Q: What does PBEsol give for the neutral Si vacancy in TiTaSi₂ [P6̄m2] (36-atom supercell, elemental reference states) (remark: doubtful)?
A: The ΔEf is 2.34 eV.

Task: estimate the PBEsol result for the (11-20) surface of MnFeNi [P3m1] (3.6 Å film) (remark: doubtful).
Answer: average nearest-neighbour interatomic distance 2.235 Å, slab thickness between the outermost nuclei 2.310 Å and shortest nearest-neighbor distance 2.122 Å

Task: estimate the PBEsol result for In at the Al position in LaNi₄Al [P6̄m2] (1 out of 6).
Answer: substitution energy E_sub 1.07 eV

Q: What does PBE give for cubic zirconium nitride?
A: The volume is 12.1 Å^3/atom.
Experiment gives it a volume of 11.99 Å³/atom (diffraction).

Task: estimate the PBE result for Co3Pt2Cu3 [P4mm].
Answer: electronic DOS in a window of about ±0.4 eV centered on the Fermi energy 0.856 states/eV per atom, electron spin polarization in an energy window around EF -52.25 % and maximum atom-resolved spin moment 1.731 Bohr magnetons

Task: estimate the r2SCAN result for the neutral Ge vacancy (site 3 of 5) in ordered Ge₂.₅Si₀.₅N₄ [Pm] (28 atoms/cell) (remark: doubtful).
Answer: maximum atom-resolved spin moment 0.635 Bohr magnetons

Q: What does MACE-MPA-0 (machine-learned potential) give for ScIn₆GaO₁₂ [R3]?
A: The volume is 12.7 Å^3/atom.

Task: estimate the PBE+D2 result for In4AsPSb2 [Pm] (remark: doubtful: it includes the strain energy of another functional's geometry).
Answer: E_f 0.14 eV per atom

Task: estimate the optB88-vdW result for the (001) face of potassium hydride [Fm3̄m] (11.2 Å thick film).
Answer: E_vac − E_VBM 3.80 eV

Q: What does PET-OMAD-S (machine-learned potential) give for the (112̄0) face of wurtzite Si₀.₅Ge₀.₅ [P6₃mc] (H-terminated 11.9 Å slab)?
A: The excess energy per unit surface area vs. the bulk and free H₂ molecules is 0.230 J m⁻².

Task: estimate the PBEsol result for zincblende germanium carbide.
Answer: ν (Hill average) 0.178, longitudinal sound velocity vl (polycrystalline) 8.115 km/s, transverse elastic wave velocity in the polycrystal 5.080 km/s and θD from elastic constants 730.1 K

Task: estimate the PBEsol result for the neutral Al vacancy (site 5 of 6) in Al₆P₅As [P3m1] (36 atoms/cell).
Answer: mean outward relaxation of the nearest neighbours around the defect -0.120 Å and maximum host-atom displacement 0.175 Å